Calculated properties

| Compound | Symmetry | Case | measured | Method | Result |
|---|---|---|---|---|---|
| MoRu2Ge2Si4 | Cm | - | - | DFT (PBE) | electronic DOS in a window of about ±0.2 eV centered on the Fermi energy 0.362 states/eV per atom |
| Ca2SbF | R-3m | - | - | PET-MAD-S 1.6 (machine-learned potential) | mean atomic volume 24.9 Å3/atom |
| TiHfSr2O6 | I4/m | uniaxial strain ∥ [110]: +1% | - | MACE-MPA-0 (machine-learned potential) | strain-induced change in total energy 0.959 meV/atom; axial stress under uniaxial loading (tensile positive) 2.325 GPa |
| monoclinic GaInO3 | - | biaxially strained by +0.8% in the (001) plane | unstrained GaInO3 (P63/mmc): volume 11.42 Å³/atom (diffraction) | DFT (PBEsol) | mean atomic volume 12.5 Å3/atom |